KNbO₃/LaSc₀.₇₅In₀.₂₅O₃ interface on BaHf₀.₂₅Ti₀.₇₅O₃(001) / a dielectric-dependent hybrid + SOC / barrier height for holes going from KNbO₃ to LaSc₀.₇₅In₀.₂₅O₃ 0.166 eV / computed energy gap of KNbO₃ 2.82 eV / computed energy gap of LaSc₀.₇₅In₀.₂₅O₃ 6.41 eV
Ca₂Sb₂O₇ in Imma / r²SCAN / bulk elastic modulus 156 GPa [observed: bulk modulus = 154.6 GPa (295 K, high-pressure X-ray diffraction to 9.23 GPa)]
F-43m ZnS(100) on Pna21 ZnGeN2(010) / r2SCAN+rVV10 / W_sep 1.71 J m⁻² / smallest cross-interface atomic separation 1.89 Å / potential step due to the interface dipole -0.847 eV
Zr₃Ta₂SiB₈ in P6̄m2 / r²SCAN / atomic volume 11 Å³ per atom
BaSe (100) on SiC₂N₄ (100) / r2SCAN+rVV10 / W_sep 0.986 J m⁻² / smallest cross-interface atomic separation 2.31 Å / potential step due to the interface dipole -3.01 eV
Ta₂Se₃ (101̄) on K₂Te (110) / r2SCAN+rVV10 / smallest cross-interface atomic separation 3.16 Å / potential step due to the interface dipole 0.911 eV
ErOsIr in Imma, (211) surface / r²SCAN / workfunction 4.1 eV
Ni (001) on Sr-terminated orthorhombic perovskite-type SrHfO₃ (101) / r2SCAN+rVV10 / interfacial distance 2.25 Å
BaTe (100) grown on Sr₂Ge (100) / r2SCAN+rVV10 with HSE06 band edges / barrier height for holes going from BaTe to Sr₂Ge -1.76 eV / barrier height for electrons going from Sr₂Ge to BaTe -0.496 eV
BaO (100) grown on CsBr (100) / r2SCAN+rVV10 with HSE06 band edges / barrier height for holes going from BaO to CsBr 0.775 eV / barrier height for electrons going from CsBr to BaO -1.56 eV
CsF (100) grown on CsPbF₃ (100) / r2SCAN+rVV10 with HSE06 band edges / barrier height for holes going from CsF to CsPbF₃ -3.57 eV / barrier height for electrons going from CsPbF₃ to CsF 1.02 eV
NaF (100) on Ba₂ZrS₄ (001) / r2SCAN+rVV10 / W_sep 0.378 J m⁻² / smallest cross-interface atomic separation 2.78 Å / potential step due to the interface dipole -0.895 eV